Calculated properties

Crystal, Symmetry, experiment, Functional, Result
Mo2NbP4Ta, Pmm2, -, r²SCAN, lattice parameter a 3.281 Å; b lattice parameter 6.490 Å; lattice parameter c 5.687 Å; ρ 8.085 g/cm³; average nearest-neighbor distance 2.486 Å
Mg2N3P, Cmc2_1, "a = 9.705 Å (powder X-ray diffraction, on the paper's own axes)", r²SCAN, lattice parameter a 9.712 Å; b lattice parameter 5.645 Å; lattice parameter c 4.692 Å; ρ 3.140 g/cm³; average nearest-neighbor distance 1.777 Å; minimum first-shell coordination distance d_min of N 1.615 Å